At the r²SCAN level, Ca2GeS3 (P-3m1) (on the lattice of Ca2SnS3) shows a theoretical band gap of 2.20 eV.

Measurements on CdS (P63mc) find a band gap of 2.42 eV. At the DSH level, cadmium sulfide (R3m, no. 160) shows a theoretical band gap of 2.54 eV.

At the r²SCAN+D3(BJ)-ATM level, BaSnF6 (R-3m) shows a theoretical band gap of 6.13 eV.

At the HSE12s+SOC level, Zr2CuAs4 (zirconium copper arsenide) (P-4m2, no. 115) shows a theoretical band gap of 0.00 eV.

At the BLYP level, Ba2Co3IrAs4 (barium cobalt iridium arsenide) (C222, no. 21) shows a theoretical band gap of 0.00 eV.

At the HSE12s level, La2InGa3Al4 intermetallic (Amm2, no. 38) (+1.6% uniaxial strain along [001]) shows a theoretical band gap of 0.00 eV.

According to r²SCAN0, Ga4As2PSb (I-4, no. 82) has a theoretical band gap of 1.96 eV.

According to HSE, MnCoP4 (manganese cobalt phosphide) (P2/m, no. 10) (on the lattice of MnRuP4) has a theoretical band gap of 0.00 eV.

At the HSE level, Mg3HgTe4 (magnesium mercury telluride) (P-43m, no. 215) (at 4 GPa) shows a theoretical band gap of 2.14 eV.

According to DFT-LDA, In2BiSbSe4 (P2/m) (+1.6% biaxial strain in the (001) plane, other dimensions held) has a theoretical band gap of 0.00 eV.

At the r²SCAN+rVV10 level, atokite (Pd3Sn) shows a theoretical band gap of 0.00 eV.

At the vdW-DF-C09 level, Ga2InAsSb2 (Imm2) (+4.5% uniaxial strain along [001]) shows a theoretical band gap of 0.00 eV.

According to DSH, MgCdO2 (magnesium cadmium oxide) (Pmmn, no. 59) has a theoretical band gap of 3.21 eV.

According to HSE03, AuGe2 (gold germanide) (C2/c, no. 15) has a theoretical band gap of 0.00 eV.

According to BEEF-vdW, RbAg5 intermetallic (P6/mmm, no. 191) has a theoretical band gap of 0.00 eV.

At the MN15 level, PbCO2Cl (C2/m, no. 12) (-1% biaxial strain in the (010) plane) shows a theoretical band gap of 6.16 eV.

At the HSEsol level, LuMoN3 (Ama2) shows a theoretical band gap of 1.90 eV.

At the HISS level, Sn7Se5Te2 (R-3m) (+2.25% shear strain between [11-20] and [0001]) shows a theoretical band gap of 0.00 eV.

According to HSE, NbFe2In intermetallic (Fm-3m, no. 225) (+2% biaxial strain in the (110) plane, other dimensions held) has a theoretical band gap of 1.27 eV.

According to PBEsol+DMFT, CrRh2 intermetallic (P6_3/mmc, no. 194) (-1% biaxial strain in the (11-20) plane) has a theoretical band gap of 0.00 eV.

According to PBEsol0, Cs2NaRhCl6 (cesium sodium rhodium chloride) (Fm-3m, no. 225) has a theoretical band gap of 3.83 eV.

At the HSE level, W3Fe intermetallic (R-3m, no. 166) shows a theoretical band gap of 0.00 eV.

At the HISS level, aluminum titanate (Cmcm, no. 63) (on the lattice of Sc2TiO5) shows a theoretical band gap of 5.20 eV.

According to SCAN, HfAuAl (F-43m) has a theoretical band gap of 0.81 eV.

When Pt (Fm-3m) is measured, the band gap is 0 eV (a metal, no gap). At the vdW-DF2 level, Pt (Fm-3m) shows a theoretical band gap of 0.00 eV.

At the DFT-LDA level, TiFeNiAl (F-43m) shows a theoretical band gap of 0.00 eV.

At the r²SCAN level, SnCdTe2 (P3m1) (+3% biaxial strain in the (0001) plane, other dimensions held) shows a theoretical band gap of 0.33 eV.

At the r²SCAN+SOC level, FrYTe2 (P63/mmc) (on the lattice of FrScTe2) shows a theoretical band gap of 1.09 eV.

Measurements on BeS (F-43m) find a band gap of 5.5 eV. According to mBJ, beryllium sulfide (P4_2/mnm, no. 136) has a theoretical band gap of 4.54 eV.

According to HSE, BaSrMgMoO6 (F-43m, no. 216) (at 15 GPa) has a theoretical band gap of 3.55 eV.

According to r²SCAN, half-Heusler YNiBi (F-43m) (at 8 GPa) has a theoretical band gap of 0.34 eV.

According to PBE0-1/3, CaGeF6 (Fm-3m, no. 225) has a theoretical band gap of 10.58 eV.